First-principles data

With r2SCAN meta-GGA, we obtain for Cs2NiP2O7 in Cc a highest spin moment of any atom of 1.690 μ_B.

With DFT (PBEsol), we obtain for HfZr3Se8 in Amm2 a mean atomic volume of 23.2 A^3/atom.

Calculations on PdCo2RuGe2 in P-6m2 (external pressure of 5 GPa) with DFT (PBE) yield a net magnetization of 0.31 Bohr magnetons per atom.

With optB88-vdW, we obtain for ZrSSe in P3m1 (remark: without LO-TO splitting) a highest optical phonon frequency at Γ of 307 cm⁻¹.

With DFT (PBE), we obtain for a freestanding sheet of TiMo3S6Se2 (biaxial in-plane strain ε = +3%) an avg. NN distance rNN of 2.453 Å, a thickness t measured between outermost atomic centres of 3.183 Å, a shortest Mo–neighbor distance in the first coordination shell of 2.424 Å and a longest Mo–neighbour distance in the first coordination sphere of 2.570 Å.

Calculations on B2Nb2SO7 in Cm ((010) biaxial strain, ε = -1%) with DFT (PBEsol) yield a longest S–neighbour distance in the first coordination sphere of 1.875 Å and a lattice strain Δd/d0 of the (010) planes of 0.389 %.

With DFT (PBEsol), we obtain for Cs2Sn2Br3I3 in Cmmm (-1% uniaxial strain along [100]) an energy relative to the unstrained structure of 0.612 meV per atom and a uniaxial tensile stress (negative in compression) of -0.471 GPa.

Calculations on Al5P3As2 in I-4m2 ((110) biaxial strain, ε = -2.25%) with r2SCAN meta-GGA (remark: without LO-TO splitting) yield a highest optical phonon frequency at Γ of 469 cm⁻¹.

Calculations on Sr2TiZrO6 in I4/m with DFT (PBEsol) yield a volumetric mass density of 5.340 g/cm3, an avg. NN distance rNN of 2.099 Å, a unit-cell edge length a of 5.619 Å, a unit-cell edge length c of 8.085 Å and an avg. NN distance at the Zr site (6 neighbors) of 2.078 Å.

With PBE+D3(BJ), we obtain for Hf2VS6 in C2/m (+3.6% (010) biaxial strain, out-of-plane dimension fixed) an avg. NN distance rNN of 2.465 Å, a shortest V–neighbor distance in the first coordination shell of 2.411 Å and a longest V–neighbour distance in the first coordination sphere of 2.430 Å.

Calculations on K5ClBr4 in I4/mmm with PBEsol+D3 yield a bulk modulus of 16 GPa.

Calculations on a sheet of MgO with HSE03 yield a calculated energy gap of 4.02 eV.

With HSE03, we obtain for BiRuFe2O6 in R3 a highest spin moment of any atom of 4.107 μ_B.

With PBE+D3(BJ), we obtain for Bi2Se in P-3m1 (uniaxially strained by +2.4% along [11-20]) a uniaxial tensile stress (negative in compression) of 0.903 GPa.

As measured, GaAl2N3 (alloy, P63mc) has a band gap of 4.87 eV (film, optical transmittance and reflectance). With HSE06@PBE, we obtain for GaAl2N3 in P-3m1 ((10-10) biaxial strain, ε = +2.4%) a calculated minimum vertical band gap of 4.945 eV.

In experiments on BaCd2As2 (P-3m1), the band gap is 0.73 eV (powder, photoluminescence). Calculations on CaAl2Si2-type BaCd2As2 in P-3m1 with PBE0@PBE (remark: doubtful: differences from other cells or methods may come from unequal k-meshes, smearings or other settings) yield a calculated energy gap of 1.27 eV.

With DFT (PBE), we obtain for Pb6O in P-31c ((0001) biaxial strain, ε = -1%) a D(E) averaged from about 0.4 eV below to about 0.4 eV above EF of 0.462 states/eV per atom and an average in-plane stress (σxx + σyy)/2 (tensile > 0) of -0.361 GPa.

Calculations on PdTeSe in P3m1 with r2SCAN meta-GGA yield a D(E) averaged from about 0.2 eV below to about 0.2 eV above EF of 0.464 states/eV per atom.

With PET-OMAD-S (machine-learned potential), we obtain for Sc3InBN5 in I4mm a mean atomic volume of 10.9 A^3/atom.

Calculations on TiMo3N2 in Imm2 with BLYP yield a D(E) averaged from about 0.2 eV below to about 0.2 eV above EF of 0.386 states/eV per atom.

With DFT-LDA, we obtain for PtAgCuAl in Pmmm (+1% strain along the [010] axis, no transverse cell relaxation) a D(E) averaged from about 0.2 eV below to about 0.2 eV above EF of 0.370 states/eV per atom and a Fermi velocity averaged over the Fermi surface of 7.190 10⁵ m/s.

With PET-MAD-S 1.6 (machine-learned potential), we obtain for Ag2Tl2AsCl in Pmn21 (uniaxially strained by +2% along [001]) a mean atomic volume of 28.1 A^3/atom.

With AM05, we obtain for LiNa2CuTe2 in P-6m2 a ΔHf of -0.66 eV atom⁻¹.

Calculations on NaNbO3 (sodium niobium oxide) in Pna21 ((001) biaxial strain, ε = +1.5%) with DFT-LDA (remark: doubtful) yield a unit-cell edge length c of 7.666 Å, an avg. NN distance rNN of 1.969 Å, a shortest Nb–neighbor distance in the first coordination shell of 1.866 Å, a longest Nb–neighbour distance in the first coordination sphere of 2.079 Å and a lattice strain Δd/d0 of the (001) planes of -1.257 %.